Calculated properties

| compound | symmetry | case | theory | result | expt. |
|---|---|---|---|---|---|
| orthorhombic Co2Al13Sn | Amm2 | - | PET-OMat-S (machine-learned potential) | lowest optical phonon at the zone centre (negative if imaginary) -52.38 cm⁻¹ | - |
| Li6ZnO4 | P42/nmc | +1% biaxial strain in the (001) plane | rigid-ion Morse (force field) | lowest optical phonon at the zone centre (negative if imaginary) 150.2 cm⁻¹ | - |
| cubic K2TaVO6 | Fm-3m | lattice fixed to that of K2TaNbO6 | MACE-MPA-0 (machine-learned potential) | lowest optical phonon at the zone centre (negative if imaginary) -337.0 cm⁻¹ | - |
| Hf3Zr5N8 | P-6m2 | P-6m2 order with 38% unlike pairs | MACE-MPA-0 (machine-learned potential) | lowest optical phonon at the zone centre (negative if imaginary) 51.34 cm⁻¹ | - |
| NiAs-type TiS | - | +1.5% equibiaxial strain in (0001) | r²SCAN | lowest optical phonon at the zone centre (negative if imaginary) 239.2 cm⁻¹ | - |
| BeGa2O4 | P21/m | +3.6% biaxial strain in the (001) plane, other dimensions held | GFN1-xTB (tight binding) | lowest optical phonon at the zone centre (negative if imaginary) 82.21 cm⁻¹ | - |
| orthorhombic Pb3HfF10 | Pmmm | - | PET-MAD-S 1.6 (machine-learned potential) | lowest optical phonon at the zone centre (negative if imaginary) -110.4 cm⁻¹ | - |
| hexagonal PbFCl | P63/mmc | +0.5% uniaxial deformation along [0001] | GGA-PBE | lowest optical phonon at the zone centre (negative if imaginary) 18.87 cm⁻¹; mean electronic relative permittivity 4.523; long-wavelength refractive index (mean over directions) 2.127; birefringence (extraordinary less ordinary index) 0.002 | unstrained PbFCl (matlockite, P4/nmm): refractive index = 2.1 (at 589 nm) |
| cuprite-type Ag2O | - | - | r²SCAN | lowest optical phonon at the zone centre (negative if imaginary) 45.37 cm⁻¹ | - |
| orthorhombic SeSnO4 | Cmmm | - | PET-OMAD-S (machine-learned potential) | lowest optical phonon at the zone centre (negative if imaginary) -261.3 cm⁻¹ | - |
| WIrCoNi | Pmmm | - | GGA-PBEsol | lowest optical phonon at the zone centre (negative if imaginary) 75.87 cm⁻¹ | - |
| cubic Pt3Al | Pm-3m | - | EAM (force field) | lowest optical phonon at the zone centre (negative if imaginary) 93.15 cm⁻¹ | - |
| trigonal Al3Sb2As | P3m1 | - | SevenNet-0 (machine-learned potential) | lowest optical phonon at the zone centre (negative if imaginary) 50.41 cm⁻¹ | - |
| CuAu-ordered GaAlN2 | P-4m2 | - | GGA-PBEsol | lowest optical phonon at the zone centre (negative if imaginary) 251.5 cm⁻¹; mean electronic relative permittivity 5.186; long-wavelength refractive index (mean over directions) 2.277; birefringence (extraordinary less ordinary index) -0.006 | Al0.5Ga0.5N (alloy, P63mc): electronic permittivity = 4.4 (film, in the basal plane, infrared ellipsometry) |
| rhombohedral TlBiS2 | R-3m | -3.6% uniaxial deformation along [11-20], cell otherwise fixed | PET-OMat-S (machine-learned potential) | lowest optical phonon at the zone centre (negative if imaginary) 37.25 cm⁻¹ | - |
| tetragonal ScVSi2S2 | P4mm | - | SevenNet-l3i5 (machine-learned potential) | lowest optical phonon at the zone centre (negative if imaginary) 99.20 cm⁻¹ | - |